Task: estimate the DFT-LDA result for CdO (Fm-3m).
Answer: cell volume per atom 12.7 A^3/atom
Measurements on it find a volume of 12.95 Å³/atom (diffraction).

Task: estimate the MS-PBEl result for NbNi2 (I4/mmm).
Answer: density of states within about 0.2 eV of the Fermi energy 0.506 states/eV per atom and average Fermi velocity 3.814 10⁵ m/s

Task: estimate the DD-PBE0 result for triclinic C6H11NO5 (P1, no. 1) (under 4 GPa).
Answer: calculated minimum direct band gap 8.605 eV

Q: What does WC give for tetragonal UFe5Si3 (P4/mmm, no. 123) (remark: doubtful)?
A: The density of states within about 0.2 eV of the Fermi energy is 0.910 states/eV per atom, the spin polarization P close to the Fermi level is -37.28 % and the max. atomic spin moment m_s is 2.267 μB.

Q: What does SevenNet-0 (machine-learned potential) give for triclinic TiAgF6 (P-1, no. 2) (remark: doubtful: it relaxed to a cell whose proportions differ from the given one's by over 8%)?
A: The formation energy is -2.49 eV atom⁻¹.

Q: What does r2SCAN meta-GGA give for CoFeBi2O8 (Cmmm) (at 1.5 GPa)?
A: The cell volume per atom is 11.6 A^3/atom.

Task: estimate the r2SCAN meta-GGA result for hexagonal Re2GaC (P63/mmc, no. 194).
Answer: a-axis lattice constant 2.865 angstrom, unit-cell parameter c 14.04 angstrom, volumetric mass density 15.12 g cm⁻³, average nearest-neighbour interatomic distance 2.285 angstrom and closest interatomic contact involving rhenium 2.144 angstrom

Task: estimate the PET-MAD-S 1.6 (machine-learned potential) result for hexagonal TaAg2 (P6422, no. 181) (remark: without LO-TO splitting).
Answer: highest optical phonon frequency at Γ 177 cm^-1

Task: estimate the MGGAC result for trigonal ordered Hf0.75Zr0.25S1.25Te0.75 (P3m1, no. 156).
Answer: density of states within about 0.4 eV of the Fermi energy 0.181 states/eV per atom

Q: What does vdW-DF2 give for Pt6HfGe4 (P-6m2)?
A: The density of states within about 0.4 eV of the Fermi energy is 0.484 states/eV per atom.

Q: What does HSE12 give for tetragonal Hg2PoTe (P4/mmm, no. 123)?
A: The calculated E_gap is 0.00 eV.

Task: estimate the HSE06 hybrid DFT result for orthorhombic Ru2Ir4CoCu (C222, no. 21) (remark: doubtful).
Answer: cell volume per atom 13.4 A^3/atom

Q: What does r2SCAN meta-GGA give for tetragonal Tb2O2Se (I4/mmm, no. 139)?
A: The cell volume per atom is 17.8 A^3/atom.

Task: estimate the DFT (PBEsol) result for D1a WNi4.
Answer: calculated E_gap 0.00 eV

Q: What does HSE06 hybrid DFT give for Cu2TiSe2Te (Imm2)?
A: The calculated E_gap is 1.12 eV.

Q: What does PET-OMat-S (machine-learned potential) give for cubic MnRhCoGe (F-43m, no. 216) (-1% uniaxial strain parallel to [111])?
A: The cell volume per atom is 13.0 A^3/atom.

Task: estimate the DFT (PBEsol) result for NaBiS2 (P4/mmm).
Answer: energy relative to the ordered I41/amd structure 73.09 meV per atom

Q: What does HSE06 hybrid DFT give for tetragonal FeCoPd6 (P4/mmm, no. 123) ((001) in-plane biaxial strain of -2.25%, no out-of-plane cell relaxation)?
A: The calculated E_gap is 0.00 eV.

Q: What does HSE06 hybrid DFT give for tetragonal PdAuIn4 (P4/mmm, no. 123)?
A: The formation energy is -0.41 eV atom⁻¹.

Q: What does r2SCAN meta-GGA give for Y4GeBiSe2 (Imma) (at 0.5 GPa)?
A: The cell volume per atom is 26.3 A^3/atom.

Task: estimate the GLLB-SC result for monoclinic Rb2TeBr2Cl2I2 (C2/m, no. 12) (-4.5% uniaxial strain parallel to [010]).
Answer: m_h* (harmonic average over directions) 1.644 m0

Task: estimate the r2SCAN meta-GGA result for trigonal Mg2HgBeTe4 (P3m1, no. 156).
Answer: cell volume per atom 31.4 A^3/atom

Task: estimate the r²SCAN+D4 result for monoclinic Ba2Bi2O5 (P21/c, no. 14).
Answer: m_e* 0.59 m0

Q: What does PBEsol+D3(BJ) give for triclinic C18H12N4 (P-1, no. 2) (under 2 GPa)?
A: The m_h* (harmonic average over directions) is 0.616 m0.